First-principles data

According to r2SCAN+rVV10, TlAl3B4O12 (R32, #155) has an atomic volume of 8.9 Å3/atom. At the DFT (r2SCAN) level, Ta3C2N (P63/mmc, #194) shows an atomic volume of 11.0 Å3/atom. According to DFT (r2SCAN), ordered Cd0.5Zn0.5S (Pna21, #33) has an atomic volume of 22.3 Å3/atom. According to DFT (r2SCAN), Nb3Co2Au3 intermetallic (P4/mmm, #123) has an atomic volume of 16.0 Å3/atom. At the r2SCAN+U+rVV10 level, the sodium nickel scandium oxide NaNi2ScO6 (C2/m, #12) shows an atomic volume of 12.0 Å3/atom. According to DFT (r2SCAN), Na3VO4 (sodium orthovanadate) (I-42m, #121) has an atomic volume of 14.7 Å3/atom. According to DFT (r2SCAN), the tantalum tungsten silicide TaWSi4 (P4/mmm, #123) has an atomic volume of 13.9 Å3/atom. At the DFT (r2SCAN) level, the nickel cadmium indium antimonide Ni21Cd5In9Sb7 (P-6, #174) shows an atomic volume of 17.0 Å3/atom. According to r2SCAN+rVV10, rock-salt cesium fluoride (Fm-3m, #225) has an atomic volume of 26.4 Å3/atom. Experimentally, it has a volume of 27.11 Å³/atom (diffraction). According to DFT (r2SCAN), CsSrI3 (cesium strontium iodide) (Cmcm, #63) has an atomic volume of 48.5 Å3/atom. At the r2SCAN+D4 level, GeS (germanium monosulfide) (R-3m, #166) shows an atomic volume of 21.4 Å3/atom. In experiments on GeS (Pnma), the volume is 20.54 Å³/atom (diffraction). According to DFT (r2SCAN), Zn2As2O7 (C2/c) has an atomic volume of 12.2 Å3/atom. Measurements on it find a volume of 12.13 Å³/atom (240 K, diffraction). At the DFT (r2SCAN) level, LuHgHf2N2 (P63/mmc) shows an atomic volume of 15.4 Å3/atom. According to DFT (r2SCAN), SrO2 (strontium peroxide) (I4/mmm, #139) has an atomic volume of 13.9 Å3/atom. As measured, it has a volume of 13.76 Å³/atom (diffraction). At the DFT (r2SCAN) level, Fe4CoAl intermetallic (P4/mmm, #123) shows an atomic volume of 11.9 Å3/atom. According to r2SCAN+rVV10, Se3S (C2, #5) has an atomic volume of 26.3 Å3/atom. According to r2SCAN+rVV10, the thallium hafnium oxide Tl4Hf5O12 (P-3, #147) has an atomic volume of 15.7 Å3/atom. According to r2SCAN+rVV10, the platinum bismuth telluride Pt3Bi4Te2 (P31m, #157) has an atomic volume of 26.3 Å3/atom. According to DFT (PBEsol), the tantalum niobium vanadium phosphide Ta6NbVP8 (Pmm2, #25) has an atomic volume of 15.2 Å3/atom. According to DFT (r2SCAN), the lithium aluminum tantalum oxide Li2Al2Ta2O9 (P-3c1, #165) has an atomic volume of 10.1 Å3/atom. At the DFT (r2SCAN) level, the iron platinum boride FePtB (Cmcm, #63) (NSP calculation) shows an atomic volume of 10.3 Å3/atom. According to DFT (r2SCAN), the yttrium tantalum carbide Y4Ta3C7 (R-3m, #166) has an atomic volume of 13.6 Å3/atom. At the DFT (r2SCAN) level, the zirconium tantalum tungsten carbide Zr2TaW2C5 (P3m1, #156) shows an atomic volume of 11.4 Å3/atom. According to DFT (PBEsol), RhInSn intermetallic (F-43m, #216) has an atomic volume of 20.7 Å3/atom. According to DFT (r2SCAN), Be3N2 (Pn-3m) has an atomic volume of 6.7 Å3/atom. When Be3N2 (Ia-3) is measured, the volume is 6.75 Å³/atom (diffraction). According to DFT (r2SCAN), Ba18Bi11O48P (P1, #1) has an atomic volume of 17.9 Å3/atom. According to r2SCAN+rVV10, the indium aluminum arsenide InAl2As3 (Cmc21, #36) has an atomic volume of 24.3 Å3/atom. According to HSEsol, NaGeSi12C12H9 (P1) has an atomic volume of 11.6 Å3/atom. At the r2SCAN+rVV10 level, BiOCl (bismuth oxychloride) (R-3m, #166) shows an atomic volume of 21.2 Å3/atom. Experimentally, BiOCl (P4/nmm) has a volume of 18.49 Å³/atom (293 K, diffraction). At the DFT (r2SCAN) level, the potassium sodium niobium fluoride K2NaNbF6 (I4/m, #87) shows an atomic volume of 15.3 Å3/atom. According to hybrid DFT (HSE06), NaInSi2P4 (I-4) has an atomic volume of 21.7 Å3/atom. At the r2SCANh level, SrSnO3 (strontium stannate) (I4/mmm, #139) shows an atomic volume of 13.2 Å3/atom. Experimentally, SrSnO3 (Pnma) has a volume of 13.07 Å³/atom (diffraction).